Task: estimate the PBEsol result for LaZn2Al2 (space group I4/mmm).
Answer: mass density 5.571 g cm⁻³, mean nearest-neighbour distance 2.657 angstrom, length of lattice vector a 4.215 angstrom, c-axis length 10.86 angstrom and ⟨d⟩ from the La site to its 16 NNs 3.330 angstrom
In experiments on LaZn2Al2 (I4/mmm), a = 4.292, c = 11.015 Å (diffraction).